First-principles data

Q: What does PET-OMat-S+D3(BJ) (machine-learned potential) give for tetragonal hafnia (12 GPa)?
A: The lowest ω_opt(Γ) (< 0 if imaginary) is 118.9 cm⁻¹.

Task: estimate the GFN1-xTB (tight binding) result for HfGeSi₄N₈ in I4̄ (uniaxially strained by +1% along [001]) (remark: doubtful).
Answer: harmonic average of the effective mass of holes over crystal directions 6.420 m0

Task: estimate the GLLB-SC result for MgCd2HgSe4 in Pmm2 (remark: doubtful).
Answer: harmonic average of the effective mass of holes over crystal directions 0.288 m0

Q: What does DFT (PBEsol) give for NaLi₃H₈N₄ in C2 (1.5 GPa)?
A: The calculated band gap is 2.8 eV.

Task: estimate the EAM (force field) result for Pt₇Cu in Fm3̄m.
Answer: bulk modulus B0 280 GPa

Q: What does PET-OMat-S+D3(BJ) (machine-learned potential) give for Sb₄SeTe₅ in R3̄m ((001) plane strained biaxially by -2.25%)?
A: The strain energy is 2.631 meV/atom and the average in-plane stress (tensile positive) is -0.828 GPa.

Task: estimate the DFT (PBE) result for GaAl5N4As2 in P3m1 (+3% biaxial strain in the (0001) plane).
Answer: D(E) averaged from about 0.4 eV below to about 0.4 eV above EF 0.090 states/eV per atom, strain energy 16.20 meV/atom and average in-plane stress (tensile positive) 5.713 GPa

Q: What does PET-OMat-S (machine-learned potential) give for TiMoN in I4̄m2 ((001) plane strained biaxially by -0.8%)?
A: The strain energy is 1.632 meV/atom and the average in-plane stress (tensile positive) is -2.761 GPa.

Q: What does TPSS give for divanadium pentasulfide in Cmmm?
A: The total magnetic moment per atom is 0.1 μ_B/atom.

Q: What does TASK give for sodium thiophosphate in P4̄2₁c?
A: The calculated lowest direct band-gap energy E_dir is 3.272 eV.
Experiment gives it a band gap of 4.05 eV (powder, UV-vis diffuse reflectance).

Q: What does DFT-LDA give for LaNiGa₂ in Cmmm?
A: The average volume per atom is 19 A^3/atom.

Task: estimate the MACE-MPA-0 (machine-learned potential) result for TlGaSeTe in C2 (+1.12% shear, axes [100] and [010]).
Answer: strain energy 0.094 meV/atom and shear stress component 0.085 GPa

Q: What does r2SCAN meta-GGA give for Sc₃YB₂N₆ in Cm?
A: The calculated band gap is 2.4 eV.

Task: estimate the PBE+D3(BJ) result for Ge₃Si₃N₈ in Imm2 (uniaxially strained by +1.5% along [100]) (remark: doubtful).
Answer: harmonic average of the effective mass of holes over crystal directions 0.775 m0

Q: What does GW (G0W0 from PBE) give for W4S5Se3 in Pm (Pm order with 45% unlike pairs)?
A: The calculated band gap is 1.2 eV.

Q: What does MACE-MPA-0 (machine-learned potential) give for MoP in P63/mmc?
A: The energy relative to the WC-type phase is 576.0 meV/atom.